At the DFT (r2SCAN) level, YPaO4 [I41/amd, no. 141] (under biaxial strain of +4.5% in the (001) plane, other dimensions fixed) (remark: without LO-TO splitting) shows a highest Γ-point phonon frequency of 612 cm-1.
According to WC, wurtzite CdTe [P63mc] (+1.6% biaxial strain in the (0001) plane, other dimensions held) (remark: without LO-TO splitting) has a highest Γ-point phonon frequency of 142 cm-1. In the lab, unstrained CdTe (F-43m) shows a highest zone-centre phonon of 141 cm⁻¹ (Raman scattering).